First-principles data

| Crystal | Space group | Method | Volume [Å³/atom] | lab value |
|---|---|---|---|---|
| SrMnIrP₂ | #119 | PBEsol | 17.3 | - |
| ErPd2In | Fm-3m | CHGNet 0.3.0 (machine-learned potential) | 19.4 | volume = 18.63 Å³/atom (diffraction) |
| Sr₂Ni₃ | #164 | r²SCAN | 25.0 | - |
| CoNiGe2 | Pmn21 | PBEsol | 12.9 | - |
| MgTl₂SiSe₄ | #121 | HSE06 | 27.2 | - |
| η-TiNi3 | P63/mmc | SevenNet-l3i5 (machine-learned potential) | 11.7 | volume = 11.67 Å³/atom (diffraction) |
| Sr2AsPF2 | Pm | r²SCAN | 20.0 | - |
| ordered Be₂Hf₀.₇₅Zr₀.₂₅ | #69 | PET-OMAD-S (machine-learned potential) | 13.0 | - |
| Sc₂BiO | #129 | r²SCAN | 18.8 | - |
| CuCo₂As₂O₈ | #2 | r²SCAN+rVV10 | 11.7 | - |
| Pd₈Cd₇AuBi₂ | #5 | r²SCAN | 18.2 | - |
| Cd₂ZnS₂Se | #36 | r²SCAN | 24.3 | - |
| BaMgPH | #129 | r²SCAN | 22.1 | - |
| Fe₈Al₃ | #166 | EAM (force field) | 12.6 | - |
| SrTe (strontium telluride) | #194 | N12 | 37.0 | - |
| ordered Al₀.₁In₀.₃Ga₀.₆P | #1 | MACE-MPA-0+D3(BJ) (machine-learned potential) | 21.9 | - |